When ZrWN2 (P-6m2, No. 187) is calculated with PW91 (remark: doubtful: it includes the strain energy of another functional's geometry), the formation energy per atom is -1.05 eV per atom.
When Cd5Al3 (Amm2, No. 38) ((001) plane strained biaxially by -0.5%) is calculated with DFT-PBEsol, the largest Cd–ligand distance in the first coordination shell is 3.169 Å and the out-of-plane strain normal to (001) is 0.496 %.
When Chevrel phase Mo6InS8 ((0001) plane strained biaxially by -0.75%) is calculated with DFT-PBEsol, the out-of-plane strain normal to (0001) is 0.946 %.
When Nb2CAl MAX phase is calculated with DFT-PBEsol, the mean density of states in a window of roughly ±0.2 eV centred on EF is 0.395 states/eV per atom.
When ordered InAs0.5Sb0.5 (Pmc2_1, No. 26) is calculated with DFT-PBE, the density is 5.364 g/cm^3 and the average distance from each atom to its closest neighbor is 2.732 Å.
When NbIrCoNi (Pmmm) is calculated with TPSS, the formation energy per atom is -0.33 eV per atom.
When InTe (C2/m) (at 1.5 GPa) is calculated with vdW-DF-cx, the calculated energy band gap is 0.00 eV. In experiments on InTe (I4/mcm) at ambient pressure, the band gap is 0.22 eV (polycrystal, optical absorption).
When La3SiI5 (P-1, No. 2) is calculated with PET-OMAD-S (machine-learned potential), the compression modulus is 12 GPa.